DFT results

Crystal & Symmetry & Case & experimental value & Functional & Remark & Result \\
\hline
scheelite CaWO4 & - & - & volume 13.03 Å³/atom (diffraction) & Hartree-Fock & - & volume 13.7 Å^3/atom \\
Sr3Al3Ge2TaO14 & P321 & on the lattice of Sr3Ga3Ge2TaO14 & - & r2SCAN-L & doubtful & hole effective mass mh* harmonically averaged over directions 3.078 m0 \\
KTaO3 & Pm-3m & starting from the P4mm structure & bulk modulus 230 GPa & DFT (r2SCAN) & - & bulk modulus K 210 GPa \\
MgBe4SSe4 & R3m & +1% (10-10) biaxial strain & - & DFT (r2SCAN) & - & c 46.61 Å; mass density 3.658 g/cc; average nearest-neighbor distance 2.235 Å; smallest first-neighbour distance of magnesium 2.452 Å; maximum first-shell bond length around magnesium 2.593 Å; relative change in the (10-10) interplanar spacing -0.584 % \\
Li2TlAsS4 & I-42m & - & - & DFT (LDA) & - & 50th-percentile optical transition energy 4.457 eV \\
Pb4CdS4Te & I4/m & -0.5% [100] uniaxial strain & - & MACE-MPA-0 (machine-learned potential) & - & E_strain -0.108 meV per atom; uniaxial stress σ (positive in tension) -0.263 GPa \\
C7H3ClN2O2 & P-1 & at a pressure of 3 GPa & - & r2SCAN+D3(BJ)-ATM & - & calculated VBM–CBM gap 2.69 eV \\
MoF6 & P-31m & at 2 GPa & - & DSH & - & calculated VBM–CBM gap 8.90 eV \\
C5H8O3S2 & P21/c & - & - & rVV10 & - & electron effective mass 2.29 m0 \\
TaW4MoAs6 & P3m1 & -1.6% [0001] uniaxial strain & - & SevenNet-0 (machine-learned potential) & - & E_strain 1.993 meV per atom; uniaxial stress σ (positive in tension) -0.808 GPa \\
Y7Ir2Te2 & Imm2 & +0.5% biaxial strain in the (010) plane & - & DFT (PBEsol) & - & volume 25.9 Å^3/atom \\
Co2PdGeSi2 & P4/mmm & at a pressure of 3 GPa & - & DFT (PBEsol) & - & reflectivity R(λ = 589 nm) 52.41 %; 589 nm refractive index 2.444; optical constant k at λ = 589 nm 2.947; 193 nm refractive index 2.130; optical constant k at λ = 193 nm 2.966 \\
RbGeCl3 & R-3 & - & - & DFT (PBEsol) & - & formation enthalpy -1.34 eV atom⁻¹ \\
TaCu5 & C2/m & - & - & DFT (r2SCAN) & - & mass density 10.87 g/cc; average nearest-neighbor distance 2.533 Å; a-axis lattice constant 8.791 Å; cell parameter along the b axis 2.656 Å; c 7.120 Å; angle β between the conventional lattice vectors a and c 113.6 ° \\
AuGa & P21/m & - & - & DFT (PBEsol) & - & formation enthalpy -0.22 eV atom⁻¹ \\
Ba2ZrGeO6 & P4/mmm & ordered, space group P4/mmm, 67% unlike pairs & - & hybrid DFT (HSE06) & - & mass density 6.712 g/cc; average nearest-neighbor distance 2.137 Å \\
Au2Cu & Cmmm & - & - & EAM (force field) & - & energy relative to the I4/mmm ordering -10.93 meV per atom \\
HfZrPtS6 & Cm & in the unit cell of HfZrPtSe6 & - & rVV10 & - & arithmetic mean of the Voigt and Reuss shear moduli 12.06 GPa; Hill-averaged Young's modulus 28.09 GPa; Poisson's ratio (Hill) 0.164 \\
Co3NiIn12 & Amm2 & - & - & DFT (r2SCAN) & - & volume 20.7 Å^3/atom \\
BaO & Pm-3m & in the unit cell of SrO & unstrained BaO (NaCl type, Fm-3m): smallest direct gap 3.98 eV (single crystal, 2 K, direct gap at X point) & hybrid DFT (HSE06) & - & calculated Eg^dir 2.963 eV; hole effective mass mh* harmonically averaged over directions 0.792 m0 \\
C6H11NSe5 & P1 & at a pressure of 6 GPa & - & HSE06+D3 & - & volume 10.3 Å^3/atom \\
baddeleyite-type ScOF & - & - & - & DFT (LDA) & doubtful & hole effective mass mh* harmonically averaged over directions 1.666 m0 \\
CoRhCl6 & R-3 & - & - & DFT (PBEsol) & doubtful: the run may have ended in a false, metastable or unconverged electronic or spin state & magnetic moment per atom 0.45 μB per atom \\
V3B2 & P4/mbm & - & a = 5.746, c = 3.036 Å (diffraction), density 5.83 g/cm³ (X-ray) & DFT (r2SCAN) & - & a-axis lattice constant 5.706 Å; c 3.011 Å; mass density 5.910 g/cc; average nearest-neighbor distance 2.083 Å; smallest first-neighbour distance of boron 1.787 Å; maximum first-shell bond length around boron 1.787 Å \\
PbMgSSe & R3m & at a pressure of 2 GPa & - & DFT (r2SCAN) & - & volume 22.7 Å^3/atom \\
Ti3Rh2Cu2Al & Pmm2 & +2.4% (001) biaxial strain & - & BLYP & - & density of electronic states g(E) within roughly 0.2 eV on either side of the Fermi level 0.991 states/eV per atom; E_strain 1.922 meV per atom; mean biaxial stress (tension positive) 0.941 GPa \\
CdO & Fm-3m & -3% [001] uniaxial strain & unstrained CdO (Fm-3m): volume 12.95 Å³/atom (diffraction) & SCAN & - & volume 13.0 Å^3/atom \\
CaGeSe2O8 & R-3m & - & - & SCAN & - & hole effective mass mh* harmonically averaged over directions 1.461 m0 \\
Sr2NiCuP2 & P-6m2 & - & - & DFT (PBEsol) & - & formation enthalpy -0.88 eV atom⁻¹ \\
VNi2S6 & C2/m & - & - & r2SCAN+rVV10 & - & mass density 3.822 g/cc; average nearest-neighbor distance 2.266 Å; a-axis lattice constant 11.27 Å; cell parameter along the b axis 3.295 Å; c 9.445 Å; angle β between the conventional lattice vectors a and c 116.7 ° \\
ScMn6Al2Ge4 & P-6m2 & FM & - & DFT (LDA) & - & magnetic moment per atom 0.62 μB per atom \\
Co6NiSn2Si2 & P3m1 & - & - & mBEEF & - & density of electronic states g(E) within roughly 0.4 eV on either side of the Fermi level 0.595 states/eV per atom; electron spin polarization in an energy window around EF -22.62 %; maximum site-projected spin moment 1.684 μ_B \\